Calculations on orthorhombic ErPO<sub>4</sub> (Cmcm) with DFT (r2SCAN) yield a volume per atom of 11.7 Å3/atom. In experiments on ErPO4 (I41/amd), the volume is 11.73 Å³/atom (diffraction).
With DFT (r2SCAN), we obtain for orthorhombic Sr<sub>2</sub>GeTe (Cmcm) a phonon-limited resistivity along the most conductive direction at 300 K of 37.85 micro-ohm cm, a resistivity anisotropy ρ<sub>max</sub>/ρ<sub>min</sub> of 136.06, a r2SCAN electron-phonon resistivity at 77 K in the Ziman approximation of 14.01 micro-ohm cm, a phonon-limited (1/ρ)(dρ/dT) at T = 300 K from r2SCAN of 0.35 % per K, an electron transport lifetime τ<sub>tr</sub> at 300 K (Drude model, r2SCAN) of 18.9 fs and a r2SCAN plasma frequency of 1.86 eV.
Calculations on hexagonal NaBaSb (P-62m) with r²SCAN+rVV10 yield a max(⟨m<sub>e</sub>*⟩, ⟨m<sub>h</sub>*⟩) of 0.37 m0.
With hybrid DFT (HSE06), we obtain for orthorhombic LiAgTe (Pnma) a computed band gap E<sub>g</sub> of 1.35 eV.
With r²SCAN+rVV10, we obtain for monoclinic Ca<sub>4</sub>SbCl<sub>5</sub> (C2/m) a density of 2.62 g/cc, a decomposition energy (negative if stable) of 68 meV atom⁻¹ and a crystal binding energy relative to isolated atoms of 4.18 eV per atom.
Calculations on orthorhombic TlTcO<sub>4</sub> (Pnma) with hybrid DFT (HSE06) yield a computed direct band gap of 3.44 eV and a computed band-gap energy (incl. SOC) of 3.27 eV.
With an independent-particle absorption spectrum (r²SCAN+rVV10, shifted to HSE06's gap), we obtain for triclinic Re<sub>2</sub>Se<sub>3</sub>S (P-1) (gap: HSE06, wavelength: 589, thickness: 500) a computed absorption onset offset E<sub>onset</sub> − E<sub>g</sub> of 0.06 eV, a polarization-dependent absorption edge shift of 0.23 eV, an α(589 nm) of 6.72 per μm, a theoretical maximum solar cell efficiency for a film 500 nm thick of 25.1 %, a real part of the complex refractive index at 589 nm of 4.37 and a 589 nm birefringence of 1.686.
Calculations on trigonal La<sub>2</sub>GeF<sub>2</sub> (P-3m1) with DFT (r2SCAN) yield a volume per atom of 22.5 Å3/atom.
With r²SCAN+rVV10, we obtain for Cs2LiVCl6 (Fm-3m) a volume per atom of 25.3 Å3/atom.
Calculations on GaAlHfS5 (P-3m1) with r²SCAN+rVV10, averaged at 300 K yield a direction-averaged hole mass of 0.54 m0.
Calculations on tetragonal LiSrN (P4<sub>2</sub>/mmc) with DFT (r2SCAN) (remark: without LO-TO splitting) yield an ω<sub>max</sub>(Γ) of 593 cm⁻¹.
With G0W0 from r²SCAN, we obtain for sphalerite-type CdTe a minimum direct G0W0 band gap (r2SCAN starting point) of 1.75 eV and a direct QP gap minus fundamental QP gap (G_0W_0 from r2SCAN) of 0.00 eV. In experiments on it, the band gap is 1.44 eV.